Computed values

With PBEsol, we obtain for CsAg2RhF6 (R-3) a volume of 17.4 Å³/atom.

With LDA, we obtain for CdGe3C2 (P3m1) (at 5 GPa) a volume of 15.1 Å³/atom.

With LDA, we obtain for BaAg2Te2 (I4/mmm) a volume of 26.8 Å³/atom.

Calculations on ZnAs (Pbca) (at 12 GPa) with r2SCAN yield a volume of 17.2 Å³/atom. As measured, ZnAs (Pbca) at ambient pressure has a volume of 19.49 Å³/atom (300 K, diffraction).

With PET-OMat-S (machine-learned potential), we obtain for Cu3AgIn2 (P1) (remark: doubtful) a volume of 16.5 Å³/atom.

Calculations on RhPt5 (C2/m) (+2.4% uniaxial strain along [100]) with SevenNet-0 (machine-learned potential) yield a volume of 15.5 Å³/atom.

With r2SCAN, we obtain for Cs2Rb2OBr2 (I4/mmm) a volume of 39.1 Å³/atom.

Calculations on Ti3SnO8 (P-43m) with PBEsol yield a volume of 9.7 Å³/atom.

Calculations on GaBP2 (P3m1) (-3% biaxial strain in the (0001) plane) with revTPSS yield a volume of 14.9 Å³/atom.

With PBEsol, we obtain for PdAuNi2Sn8 (I4/mmm) a volume of 21.7 Å³/atom.

With r2SCAN, we obtain for In2GaP3 (I-4m2) a volume of 23.8 Å³/atom.

With PBEsol, we obtain for In3NAs2 (P3m1) (+3% uniaxial strain along [0001]) a volume of 23.9 Å³/atom.

Calculations on ordered Ge0.75Si0.25O2 (Immm) with rigid-ion Morse (force field) yield a volume of 9.1 Å³/atom.

Calculations on Ir4Cu3 (R3) (at 20 GPa) with optB86b-vdW yield a volume of 12.5 Å³/atom.

Calculations on HfSnS4 (P3m1) (-1.5% biaxial strain in the (0001) plane) with r2SCAN+D3(BJ) yield a volume of 22.2 Å³/atom.

Calculations on Y2GaSi2 (P4/mbm) with LDA yield a volume of 19.3 Å³/atom.

With HSE06, we obtain for Hf2RuZn (P4/mmm) a volume of 17.5 Å³/atom.

With PBEsol, we obtain for 2-manganese tetraphosphide (+2% biaxial strain in the (010) plane) a volume of 14.6 Å³/atom. Measurements on unstrained MnP4 (P-1) find a volume of 14.61 Å³/atom (diffraction).

Calculations on Sr2Sb2O2S3 (C2/m) (+2.4% biaxial strain in the (001) plane) with PBEsol yield a volume of 22.0 Å³/atom.

Calculations on NbNiCuIn (F-43m) with SCAN+rVV10 yield a volume of 14.6 Å³/atom.

With MACE-MPA-0 (machine-learned potential), we obtain for IrPdCuAl (F-43m) (-0.5% uniaxial strain along [110]) a volume of 13.6 Å³/atom.

With HSE06, we obtain for AuCu (C2/m) a volume of 14.8 Å³/atom. As measured, AuCu (P4/mmm) has a volume of 14.39 Å³/atom (diffraction).

With MACE-MPA-0 (machine-learned potential), we obtain for zirconium monogermanide (F-43m) a volume of 28.8 Å³/atom.

With vdW-DF-C09, we obtain for ordered GaAlTe1.5Se1.5 (Cm) a volume of 26.0 Å³/atom.

With r2SCAN, we obtain for CdTiTeO6 (P312) a volume of 12.3 Å³/atom.

Calculations on RbK4F5 (C2/m) with r2SCAN0 yield a volume of 19.3 Å³/atom.

With r2SCAN, we obtain for Tl2TeCl2Br4 (I4/m) a volume of 32.4 Å³/atom.

With WC, we obtain for sodium bismuth double tungstate (I-4) a volume of 13.3 Å³/atom.

With optPBE-vdW, we obtain for HfV2Rh9 (P-3m1) a volume of 14.4 Å³/atom.

With PBEsol, we obtain for Na2Li2SnO4 (C2/m) (-1.5% uniaxial strain along [100]) a volume of 11.7 Å³/atom.

Calculations on TiAg2Sb (P4/mmm) with LDA yield a volume of 17.5 Å³/atom.

Calculations on CuAu-I Ga0.5Al0.5As (-2.25% biaxial strain in the (100) plane) with r2SCAN yield a volume of 22.1 Å³/atom.